| crystal | space group | case | expt. | method | result |
|---|---|---|---|---|---|
| NiSi3P4 | I-42m, #121 | biaxially strained by +0.75% in the (110) plane | unstrained NiSi3P4 (I-42m): volume 17.22 Å³/atom (diffraction) | SevenNet-l3i5+D3(BJ) (machine-learned potential) | V/N 17.2 Å3/atom |
| RbCoGe3O8 | C2 | - | - | PBE+U | formation enthalpy -1.96 eV atom⁻¹ |
| wolfram | I4/mmm, #139 | - | W (Im-3m): volume 15.85 Å³/atom (298 K, diffraction) | DFT-PBE | V/N 16.5 Å3/atom |
| Ge8SSe5Te2 | Pm, #6 | - | - | DFT-r2SCAN | effective mass of electrons 0.25 m_e |